Simulation summary

crystal; space group; system; observed; method; result
SnGe2STe2; P-3m1; at 3 GPa; -; LDA; mean density of states in a window of roughly ±0.2 eV centred on EF 0.032 states/eV per atom
TlHBr2; I4/mcm; -; -; WC; calculated band gap Eg 2.24 eV
tantalum monocarbide; P63/mmc; initial structure: NiAs type; TaC (Fm-3m): volume = 11.04 Å³/atom (diffraction); PET-MAD-S 1.6 (machine-learned potential); volume per atom 11.7 Å³ per atom
Ti3C2N; Immm; at 6 GPa; -; vdW-DF3-opt2; calculated band gap Eg 0.00 eV
BZO; I4/mcm; strained +6.75% in shear between [110] and [001]; unstrained BaZrO3 (cubic perovskite, Pm-3m): band gap = 4.76 eV (UV-visible transmittance); DD-PBE0; calculated band gap Eg 4.74 eV
SnPd; Pnma; -; volume = 18.74 Å³/atom (diffraction); PET-OMat-S (machine-learned potential); volume per atom 19.9 Å³ per atom
Sc5AsS4; Immm; -; -; HSE06; calculated band gap Eg 0.00 eV
Pb2CoSbO6; Fm-3m; -; -; M06-SX; largest atomic spin magnetic moment 3.211 μ_B
TaAu3; I4/mmm; -; -; GGA-PBEsol; volume per atom 16.9 Å³ per atom
MnPdSeS3; Cm; -0.8% uniaxial deformation along [010]; -; SCAN+rVV10; total magnetic moment per atom 0.49 μB/atom
MnAu6Cd; C2/m; -; -; GGA-PBEsol; "D_calc 16.59 g/cm3; mean nearest-neighbour distance 2.838 Å; a-axis lattice constant 9.157 Å; b-axis lattice constant 4.035 Å; c-axis length 8.156 Å; angle β between the conventional lattice vectors a and c 116.3 deg"
CsAlS2; C2/c; -0.75% uniaxial strain along [010]; -; LDA; hole effective mass (harmonic mean over directions) 1.886 m0